Simulation summary

Compound & Space group & System & measured & Method & Calculated VBM–CBM gap [eV] \\
\hline
ordered In$_{0.5}$Ga$_{0.5}$P & P3m1, no. 156 & -1.5% biaxial strain in the (0001) plane & unstrained In0.5Ga0.5P (alloy, F-43m): band gap 1.9 eV (295 K) & r2SCAN & 1.2 \\